Calculated properties

r2SCAN predicts that HfZr3O8 in I-42m (-0.75% biaxial strain in the (100) plane) has a unit-cell parameter c of 10.35 angstrom, a D_calc of 7.244 g/cc, a mean nearest-neighbour (NN) spacing of 2.065 angstrom, a shortest O nearest-neighbour distance of 2.050 angstrom, a maximum distance from O to its first-shell neighbors of 2.086 angstrom and a lattice strain Δd/d0 of the (100) planes of 0.304 %. r2SCAN predicts that CoCuAl in I4mm, No. 107 (uniaxial strain ε = +1.5% along [100]) has a unit-cell parameter c of 8.531 angstrom, a D_calc of 7.131 g/cc, a mean nearest-neighbour (NN) spacing of 2.436 angstrom, a shortest Cu nearest-neighbour distance of 2.487 angstrom and a maximum distance from Cu to its first-shell neighbors of 2.882 angstrom. HSE06 predicts that stannite copper cadmium tin sulphide in I-42m, No. 121 (uniaxial strain ε = +0.5% along [100]) has a unit-cell parameter c of 10.89 angstrom, a D_calc of 4.687 g/cc, a mean nearest-neighbour (NN) spacing of 2.378 angstrom, a shortest Cu nearest-neighbour distance of 2.343 angstrom, a maximum distance from Cu to its first-shell neighbors of 2.343 angstrom and an average lateral strain of -0.206 %. As measured, unstrained Cu2CdSnS4 (stannite, I-42m) has a = 5.586, c = 10.834 Å (300 K). As measured, unstrained Cu2CdSnS4 (tetragonal, I-42m) has a density of 4.77 g/cm³ (X-ray density). r2SCAN gives ThFe2Si2 in I4/mmm, No. 139 (uniaxial strain ε = -1.2% along [100]) a unit-cell parameter c of 9.598 angstrom, a D_calc of 8.577 g/cc, a mean nearest-neighbour (NN) spacing of 2.429 angstrom, a shortest Fe nearest-neighbour distance of 2.260 angstrom, a maximum distance from Fe to its first-shell neighbors of 2.274 angstrom and an average lateral strain of 0.378 %. Experimentally, unstrained ThFe2Si2 (I4/mmm) has a = 4.038, c = 9.82 Å (diffraction). r2SCAN+D3(BJ) predicts that C20H14F4O4 in P-1, No. 2 (1 GPa) has a unit-cell parameter c of 10.38 angstrom, a D_calc of 1.700 g/cc, a mean nearest-neighbour (NN) spacing of 1.174 angstrom, a shortest C nearest-neighbour distance of 1.077 angstrom and a maximum distance from C to its first-shell neighbors of 1.492 angstrom. HSE06 gives stannite-type Cu2HgGeS4 (uniaxial strain ε = +1% along [100]) a unit-cell parameter c of 10.56 angstrom, a D_calc of 5.425 g/cc, a mean nearest-neighbour (NN) spacing of 2.304 angstrom, a shortest Cu nearest-neighbour distance of 2.330 angstrom, a maximum distance from Cu to its first-shell neighbors of 2.331 angstrom and an average lateral strain of -0.393 %. In experiments on unstrained Cu2HgGeS4 (I-42m), a = 5.487, c = 10.542 Å (diffraction). In experiments on unstrained Cu2HgGeS4 (low-temperature tetragonal, I-42m), the density is 5.5339 g/cm³ (calculated from X-ray cell). r2SCAN gives lithium hexafluorostannate (Li2SnF6) in P321, No. 150 (+1% equibiaxial strain in (10-10)) a unit-cell parameter c of 4.682 angstrom, a D_calc of 3.982 g/cc, a mean nearest-neighbour (NN) spacing of 1.963 angstrom, a shortest Sn nearest-neighbour distance of 1.969 angstrom, a maximum distance from Sn to its first-shell neighbors of 1.978 angstrom and a lattice strain Δd/d0 of the (10-10) planes of -0.736 %. r2SCAN predicts that NbCrN in P4/nmm, No. 129 (+1.6% equibiaxial strain in (100)) has a unit-cell parameter c of 7.476 angstrom, a D_calc of 7.767 g/cc, a mean nearest-neighbour (NN) spacing of 2.098 angstrom, a shortest N nearest-neighbour distance of 2.070 angstrom, a maximum distance from N to its first-shell neighbors of 2.381 angstrom and a lattice strain Δd/d0 of the (100) planes of -1.011 %. As measured, unstrained NbCrN (Z-phase, P4/nmm) has a = 3.037, c = 7.391 Å. PBEsol gives UNi2P2 in P4/nmm, No. 129 (remark: doubtful) a unit-cell parameter c of 8.756 angstrom. r2SCAN predicts that InGa2 in I4/mmm, No. 139 (uniaxial strain ε = +1% along [100]) has a unit-cell parameter c of 12.56 angstrom, a D_calc of 6.762 g/cc, a mean nearest-neighbour (NN) spacing of 2.951 angstrom, a shortest In nearest-neighbour distance of 3.133 angstrom and a maximum distance from In to its first-shell neighbors of 3.172 angstrom. r2SCAN gives TiVO4 in I41md, No. 109 (uniaxial strain ε = -1% along [100]) a unit-cell parameter c of 5.919 angstrom, a D_calc of 4.459 g/cc, a mean nearest-neighbour (NN) spacing of 1.887 angstrom and a maximum distance from V to its first-shell neighbors of 2.006 angstrom. r2SCAN gives Nb2Co2In in P4/mbm, No. 127 (uniaxial strain ε = +3% along [100]) a unit-cell parameter c of 3.033 angstrom, a D_calc of 9.087 g/cc, a mean nearest-neighbour (NN) spacing of 2.588 angstrom, a shortest Nb nearest-neighbour distance of 2.566 angstrom, a maximum distance from Nb to its first-shell neighbors of 2.625 angstrom and an average lateral strain of -1.024 %. PBEsol predicts that chromium(III) nitride (CrN) in I4/mmm, No. 139 (uniaxial strain ε = -3% along [100]) has a unit-cell parameter c of 4.066 angstrom, a D_calc of 6.577 g/cc, a mean nearest-neighbour (NN) spacing of 2.026 angstrom, a shortest Cr nearest-neighbour distance of 2.026 angstrom, a maximum distance from Cr to its first-shell neighbors of 2.033 angstrom and an average lateral strain of 0.887 %. In experiments on unstrained CrN (cubic, Fm-3m), the density is 6.14 g/cm³ (theoretical). r2SCAN+rVV10 predicts that SnSc2Se4 in R-3m, No. 166 (remark: doubtful: two programs disagree under rev-vdW-DF2) has a unit-cell parameter c of 38.99 angstrom. HSE06 predicts that Sn2Ge3SSe4 in R3m, No. 160 (-1.2% equibiaxial strain in (10-10)) has a unit-cell parameter c of 52.15 angstrom, a D_calc of 5.544 g/cc, a mean nearest-neighbour (NN) spacing of 2.684 angstrom, a shortest Se nearest-neighbour distance of 2.643 angstrom, a maximum distance from Se to its first-shell neighbors of 3.065 angstrom and a lattice strain Δd/d0 of the (10-10) planes of 0.977 %. r2SCAN+rVV10 gives AlBN2 in P-6m2 (remark: doubtful: two programs disagree under rev-vdW-DF2) a unit-cell parameter c of 6.901 angstrom. r2SCAN gives bismuth oxytelluride (Bi2O2Te) in I4/mmm, No. 139 (+2.4% equibiaxial strain in (100)) a unit-cell parameter c of 13.10 angstrom, a D_calc of 9.132 g/cc, a mean nearest-neighbour (NN) spacing of 2.566 angstrom, a shortest O nearest-neighbour distance of 2.335 angstrom, a maximum distance from O to its first-shell neighbors of 2.376 angstrom and a lattice strain Δd/d0 of the (100) planes of -1.748 %. When unstrained Bi2O2Te (tetragonal layered, I4/mmm) is measured, a = 3.98, c = 12.7 Å. HSE06 gives NiAs-type magnesium telluride (uniaxial strain ε = +1% along [11-20]) a unit-cell parameter c of 6.819 angstrom, a D_calc of 4.824 g/cc, a mean nearest-neighbour (NN) spacing of 2.956 angstrom, a shortest Te nearest-neighbour distance of 2.956 angstrom, a maximum distance from Te to its first-shell neighbors of 2.974 angstrom and an average lateral strain of -0.282 %. Experimentally, unstrained MgTe (wurtzite, P63mc) has a density of 3.85 g/cm³. PBEsol gives MgLi2SiS4 in I-42m, No. 121 (remark: doubtful) a unit-cell parameter c of 10.92 angstrom. r2SCAN gives Au4B in R-3m, No. 166 (-0.8% equibiaxial strain in (0001)) (remark: doubtful) a unit-cell parameter c of 15.51 angstrom. PBEsol predicts that TlLaIn2Cl6 in R3 (remark: doubtful) has a unit-cell parameter c of 19.40 angstrom. HSE06+D3 gives O in P42/mnm (at 1.5 GPa) a unit-cell parameter c of 3.354 angstrom and a D_calc of 1.693 g/cc. As measured, O2 (solid) at ambient pressure has a density of 1.36 g/cm³. HSE06 gives ordered Sc0.25Al0.75N in R3m, No. 160 (-1.5% equibiaxial strain in (11-20)) a unit-cell parameter c of 30.97 angstrom, a D_calc of 3.391 g/cc, a mean nearest-neighbour (NN) spacing of 1.892 angstrom, a shortest Sc nearest-neighbour distance of 1.994 angstrom, a maximum distance from Sc to its first-shell neighbors of 2.114 angstrom and a lattice strain Δd/d0 of the (11-20) planes of 0.999 %. PBEsol gives ErTi2Ga4 in I4/mmm (+1.5% biaxial strain in the (001) plane) (remark: doubtful: the cell may not be fully relaxed) a unit-cell parameter c of 5.277 angstrom, a shortest Er nearest-neighbour distance of 2.897 angstrom, a maximum distance from Er to its first-shell neighbors of 2.897 angstrom and a lattice strain Δd/d0 of the (001) planes of -1.663 %. As measured, unstrained ErTi2Ga4 (YbMo2Al4 type, I4/mmm) has a = 6.706, c = 5.47 Å (powder diffraction). HSE06 gives scheelite-type yttrium vanadate in I41/a, No. 88 (-1.2% equibiaxial strain in (100)) a unit-cell parameter c of 11.07 angstrom, a D_calc of 4.861 g/cc, a mean nearest-neighbour (NN) spacing of 1.816 angstrom, a shortest Y nearest-neighbour distance of 2.347 angstrom, a maximum distance from Y to its first-shell neighbors of 2.368 angstrom and a lattice strain Δd/d0 of the (100) planes of 1.141 %. In the lab, unstrained YVO4 (I41/a) shows a = 5.032, c = 11.233 Å (powder, synchrotron X-ray diffraction). In the lab, unstrained YVO4 (I41/amd) shows a density of 4.22 g/cm³ (298 K). r2SCAN predicts that Pd2In3 in P-3m1, No. 164 (-3% equibiaxial strain in (10-10)) has a unit-cell parameter c of 5.402 angstrom, a D_calc of 9.498 g/cc, a mean nearest-neighbour (NN) spacing of 2.689 angstrom, a shortest Pd nearest-neighbour distance of 2.679 angstrom, a maximum distance from Pd to its first-shell neighbors of 3.196 angstrom and a lattice strain Δd/d0 of the (10-10) planes of 3.249 %. When unstrained Pd2In3 (D5_13, P-3m1) is measured, a = 4.52, c = 5.49 Å. r2SCAN gives Pd2Co3Pt2Ni in I-4m2, No. 119 (-0.75% equibiaxial strain in (100)) a unit-cell parameter c of 14.47 angstrom, a D_calc of 13.21 g/cc, a mean nearest-neighbour (NN) spacing of 2.615 angstrom, a shortest Ni nearest-neighbour distance of 2.613 angstrom, a maximum distance from Ni to its first-shell neighbors of 2.699 angstrom and a lattice strain Δd/d0 of the (100) planes of 1.148 %. HSE06 gives beta-trigermanium tetranitride in P63/m, No. 176 (+2% equibiaxial strain in (11-20)) a unit-cell parameter c of 3.136 angstrom, a D_calc of 5.181 g/cc, a mean nearest-neighbour (NN) spacing of 1.841 angstrom, a shortest Ge nearest-neighbour distance of 1.834 angstrom, a maximum distance from Ge to its first-shell neighbors of 1.860 angstrom and a lattice strain Δd/d0 of the (11-20) planes of -1.598 %. As measured, unstrained Ge3N4 (phase not stated) has a density of 5.25 g/cm³ (300 K). As measured, unstrained Ge3N4 (β, P63/m) has a = 8.038, c = 3.074 Å. r2SCAN predicts that Hf5Zn4Al in P4/mmm, No. 123 (remark: doubtful: two programs disagree under PBEsol) has a unit-cell parameter c of 17.02 angstrom. r2SCAN gives ZnSnS in P3m1, No. 156 (remark: doubtful) a unit-cell parameter c of 5.259 angstrom. r2SCAN predicts that Zr4PtCu in I422, No. 97 (-2% equibiaxial strain in (100)) has a unit-cell parameter c of 5.179 angstrom, a D_calc of 8.908 g/cc, a mean nearest-neighbour (NN) spacing of 2.733 angstrom, a shortest Cu nearest-neighbour distance of 2.589 angstrom, a maximum distance from Cu to its first-shell neighbors of 2.869 angstrom and a lattice strain Δd/d0 of the (100) planes of 2.622 %. r2SCAN gives In4Al3Sb2As5 in R3m, No. 160 (-0.8% equibiaxial strain in (10-10)) a unit-cell parameter c of 73.09 angstrom, a D_calc of 4.979 g/cc, a mean nearest-neighbour (NN) spacing of 2.566 angstrom, a shortest Al nearest-neighbour distance of 2.438 angstrom, a maximum distance from Al to its first-shell neighbors of 2.660 angstrom and a lattice strain Δd/d0 of the (10-10) planes of 0.609 %.